* ZnB4Sn (space group Pmmm, #47), at 4 GPa: PET-MAD-S 1.6 (machine-learned potential) (remark: doubtful: it relaxed to a cell whose proportions differ from the given one's by over 8%) atomic volume 10.6 Å³/atom
* Cd2Zn4S3Te3 (space group Cm), +1% biaxial strain in the (001) plane: r2SCAN meta-GGA atomic volume 26.0 Å³/atom
* Sn5As3 (space group R3m, #160): DFT (PBE) atomic volume 26.1 Å³/atom
* HgCuO2 (space group P3m1, #156): MACE-MPA-0 (machine-learned potential) atomic volume 14.5 Å³/atom
* Ni2OTe (space group P2_1/m, #11): DFT (PBE) atomic volume 14.4 Å³/atom
* B20 AlPt, at 6 GPa: EAM (force field) atomic volume 14.8 Å³/atom
* ordered Sn0.5Ge0.5Se (space group Cm, #8): PET-OMat-S (machine-learned potential) atomic volume 26.2 Å³/atom
* ordered Si2.5Ge0.5C2 (space group R3m, #160), at 4 GPa: DFT (PBEsol) (remark: doubtful: the cell's symmetry or starting geometry may have kept it from a lower structure) atomic volume 12.0 Å³/atom
* Zn3SSeTe (space group Cm), -2.4% uniaxial strain along [010]: Stillinger-Weber (force field) atomic volume 23.6 Å³/atom
* Ni2EuKAs2 (space group P-3m1, #164): PET-OMat-S (machine-learned potential) atomic volume 22.2 Å³/atom
* InSbSe2Te (space group R3m, #160): PBEsol+D3 atomic volume 26.5 Å³/atom
* Sn3CuO4 (space group P4mm, #99): DFT-LDA atomic volume 15.7 Å³/atom
* Li2MnTa3O8 (space group R3m), +3% uniaxial strain along [0001]: DFT (PBEsol) atomic volume 11.5 Å³/atom
* InTl5Y2 (space group I4/mmm, #139): MACE-MPA-0 (machine-learned potential) atomic volume 26.9 Å³/atom
* cubic calcium titanium oxide, at 8 GPa: PBEsol+U atomic volume 11.2 Å³/atom [experiment: CaTiO3 (Pnma) at ambient pressure: volume 11.18 Å³/atom (diffraction)]
* ordered Sn0.125Si0.875C (space group Pm, #6), -0.75% biaxial strain in the (001) plane: GFN1-xTB (tight binding) atomic volume 11.4 Å³/atom
* AuAg (space group R-3m): WC atomic volume 17.1 Å³/atom
* CuTi (space group P-6m2, #187): BLYP atomic volume 15.0 Å³/atom [experiment: CuTi (P4/mmm): volume 14.08 Å³/atom (diffraction)]
* AlIn2Sb3 (space group C222_1, #20): vdW-DF-cx atomic volume 33.5 Å³/atom
* In2BP3 (space group P3m1, #156): DFT (PBEsol) atomic volume 20.6 Å³/atom
* ScBiPbTe4 (space group I-4m2, #119): r2SCAN meta-GGA atomic volume 34.8 Å³/atom
* MoNb3O8 (space group C222, #21), -0.75% uniaxial strain along [001]: DFT (PBEsol) atomic volume 11.4 Å³/atom
* ordered Ge0.5Si0.5O2 (space group P6_3, #173), at 6 GPa: WC atomic volume 14.9 Å³/atom
* Ca4NSbBr2 (space group I-4m2, #119), at 1 GPa: PET-OMAD-S (machine-learned potential) atomic volume 25.1 Å³/atom
* Hf2SrBaO6 (space group P4/nbm, #125): DFT (PBE) atomic volume 14.4 Å³/atom
* Ga2Al2Sb3As (space group Cm): SevenNet-0 (machine-learned potential) atomic volume 28.3 Å³/atom
* B2SbN (space group P-4m2): DFT (PBEsol) atomic volume 11.8 Å³/atom
* hafnium orthosilicate (space group P2_1, #4), -2% biaxial strain in the (001) plane: MACE-MPA-0 (machine-learned potential) atomic volume 19.7 Å³/atom [experiment: unstrained HfSiO4 (I41/amd): volume 10.73 Å³/atom (diffraction)]
* Bi2FeAlO6 (space group R3), +2% uniaxial strain along [0001]: MACE-MPA-0 (machine-learned potential) atomic volume 12.6 Å³/atom
* baddeleyite-type NbNO (space group P2_1/c, #14), -1.5% biaxial strain in the (001) plane: DFT (PBEsol) atomic volume 10.3 Å³/atom [experiment: unstrained NbNO (P21/c): volume 10.65 Å³/atom (diffraction)]
* Ga5As2Sb3 (space group R3m), +1.5% uniaxial strain along [0001]: DFT (PBE) atomic volume 27.8 Å³/atom
* HfSnPtSe6 (space group P3m1), +2% uniaxial strain along [1-100]: PBE+D3(BJ) atomic volume 23.5 Å³/atom